{"formula": "WTiMo2Se8", "sg": "Pmm2", "xc": "rev-vdW-DF2", "density of states within about 0.4 eV of the Fermi energy [states/eV per atom]": 0.359}
{"formula": "rhombohedral ordered Sc0.5In0.5N", "sg": "R-3m", "xc": "DFT (LDA)", "theoretical smallest direct gap [eV]": 2.713}
{"formula": "monoclinic AuGaCl4", "sg": "C2/m", "case": "fixed AuScCl4 cell", "xc": "RPBE", "theoretical smallest direct gap [eV]": 1.193}
{"formula": "tetragonal FeCo2Ni", "sg": "P4/mmm", "case": "biaxial ε∥ = +2.4%, (001) plane", "xc": "DFT (PBEsol)", "net magnetic moment μ [μB per atom]": 1.58}
{"formula": "tetragonal Na3AuBr4", "sg": "I4/mmm", "xc": "PET-OMat-S (machine-learned potential)", "volume [Å³/atom]": 26.6}
{"formula": "alpha-Ga2O3", "sg": "R-3c", "case": "uniaxial strain ∥ [0001]: +2%", "xc": "DFT (LDA)", "electron band mass [m₀]": 0.22, "expt.": "Ga2O3 (alpha (corundum, rhombohedral), R-3c): electron mass = 0.316 m_e (film, along c, infrared ellipsometry)"}
{"formula": "monoclinic Sn5CdO6", "sg": "Cm", "xc": "DFT (r2SCAN)", "electron band mass [m₀]": 0.29}
{"formula": "SnPtS2Se2", "case": "two-dimensional crystal, εyy = +2%, other strain components zero, y in-plane and ⊥ shortest lattice vector", "xc": "DFT (PBEsol)", "remark": "doubtful", "ionization energy [eV]": 5.43}
{"formula": "M'-type YTaO4", "case": "uniaxial strain ∥ [010]: +1%", "xc": "PET-OMat-S (machine-learned potential)", "volume [Å³/atom]": 12.7, "expt.": "unstrained YTaO4 (P2/c): volume = 12.25 Å³/atom (diffraction)"}
{"formula": "tetragonal InPS4", "sg": "I-4", "case": "biaxial ε∥ = -0.75%, (100) plane", "xc": "MACE-MPA-0 (machine-learned potential)", "strain energy per atom [meV atom⁻¹]": 0.357, "average in-plane stress (σxx + σyy)/2 (tensile > 0) [GPa]": -0.306}
{"formula": "orthorhombic La2Se2HI", "sg": "Pmm2", "case": "biaxial ε∥ = +2%, (100) plane", "xc": "DFT (PBEsol)", "maximum first-shell bond length around lanthanum [Å]": 2.394, "strain component in the direction normal to (100) [%]": -0.671}
{"formula": "monoclinic CdHg5Te6", "sg": "C2", "xc": "DFT (PBE)", "enthalpy of formation [eV per atom]": -0.17}
{"formula": "rhombohedral Au4PbP10", "sg": "R3m", "xc": "DFT (PBEsol)", "volume [Å³/atom]": 20.2}
{"formula": "orthorhombic ordered PbHf0.5Ti0.5O3", "sg": "Pmm2", "case": "+1% biaxial strain in (001), no Poisson relaxation", "xc": "PET-MAD-S 1.6 (machine-learned potential)", "strain energy per atom [meV atom⁻¹]": 2.764, "average in-plane stress (σxx + σyy)/2 (tensile > 0) [GPa]": 3.200}
{"formula": "rhombohedral ordered In2S1.5Te1.5", "sg": "R3m", "xc": "PBE+D3(BJ)", "density of states within about 0.2 eV of the Fermi energy [states/eV per atom]": 0.318}
{"formula": "orthorhombic PdPtTe2", "sg": "Pmmm", "case": "+3% uniaxial deformation along [001], cell otherwise fixed", "xc": "WC", "density of states within about 0.2 eV of the Fermi energy [states/eV per atom]": 0.257, "mean Fermi speed [10⁵ m/s]": 4.391}